DFT results

When unstrained Pt3In (Pm-3m) is measured, the volume is 15.86 Å³/atom (diffraction). When L12 Pt₃In (Pm-3m, #221) (+1.6% strain applied along the [110] axis) is calculated with DFT-PBEsol, the cell volume per atom is 16.0 Å³/atom.
When V2NbCu3 (P4/mmm) is calculated with rev-vdW-DF2, the D(E) averaged from about 0.2 eV below to about 0.2 eV above E_F is 1.057 states/eV per atom.
When ScSeF (C2/m, #12) (in the InSeF lattice) is calculated with SCAN+rVV10, the calculated direct band gap is 2.718 eV.
We ran MACE-MPA-0 (machine-learned potential) on ScPdNiGa (F-43m, #216) and found that its minimum optical phonon frequency ω_min at the Γ point (imaginary modes negative) is 107.9 1/cm.
When C2H4N2S2 (P21/c) (at 4 GPa) is calculated with r2SCAN+D3(BJ) (remark: without LO-TO splitting), the highest phonon wavenumber at q = 0 (without LO–TO splitting) is 3149 1/cm.
Experimentally, LaBi (NaCl type, Fm-3m) has a band gap of 0 eV (a metal, no gap). We ran HSE12s on LaBi (Pm-3m, #221) and found that its calculated E_g is 0.00 eV.
When CuCdHgGaTe₄ (I-4, #82) is calculated with optB88-vdW (remark: doubtful: it includes the strain energy of another functional's geometry), the formation enthalpy is -0.22 eV per atom.
When Mg₂Co₂Sn (P4/mbm, #127) is calculated with DFT-PBEsol, the cell volume per atom is 16.3 Å³/atom.
We ran DFT-PBEsol on CdCrSi₄O₁₀ (P4/ncc, #130) and found that its cell volume per atom is 12.7 Å³/atom.
When MgY2HfO6 (R-3) is calculated with DFT-PBEsol, the elastic stiffness coefficient c13 is 39.46 GPa, the elastic stiffness coefficient c33 is 125.1 GPa, the elastic stiffness coefficient c44 is 48.83 GPa, the Poisson's ratio from the Hill-averaged bulk and shear moduli is 0.244, the longitudinal acoustic velocity (polycrystalline average) is 5.711 km s⁻¹ and the shear sound speed (polycrystalline) is 3.321 km s⁻¹.
We ran rVV10 on C₁₀H₁₀Cl₂CdN₆O₂ (P-1, #2) ((001) plane strained biaxially by +2.4%, remaining dimensions unchanged) and found that its calculated E_g is 2.45 eV.
We ran MACE-MPA-0 (machine-learned potential) on MoFe₂Pt₃ (P4/mmm, #123) and found that its bulk modulus B is 231 GPa.
When LiBiO₃ (R3c, #161) is calculated with DFT-PBEsol, the hole eff. mass (directional harmonic avg.) is 1.955 m_0, the Hill shear modulus is 66.44 GPa, the modulus of elasticity (Hill average) is 162.2 GPa, the elastic stiffness coefficient c11 is 177.4 GPa and the elastic stiffness coefficient c12 is 47.44 GPa.
We ran EAM (force field) on Co₂Ag₂Cu₃ (R3m, #160) (9 GPa) and found that its cell volume per atom is 12.6 Å³/atom.
We ran MACE-MPA-0 (machine-learned potential) on MnIrCoSn (F-43m, #216) (remark: without LO-TO splitting) and found that its highest phonon wavenumber at q = 0 (without LO–TO splitting) is 202 1/cm.
We ran vdW-DF-C09 on Ba₂SrSn₃O₉ (Cmmm, #65) and found that its calculated E_g is 0.39 eV.